DFT results

## CsSc(SeO3)2 (space group Pnma), r2SCAN-optimized structure
an optimally tuned hybrid with spin-orbit coupling results
calculated least direct gap: 7.09 eV
measured: optical gap 5.2 eV (298 K, UV-vis diffuse reflectance)

## TlHgCl3 (space group Pnma), on the r2SCAN+rVV10 structure
CAM-B3LYP results
calculated least direct gap: 6.25 eV
measured: band gap 2.74 eV (single crystal, 292 K, optical absorption edge)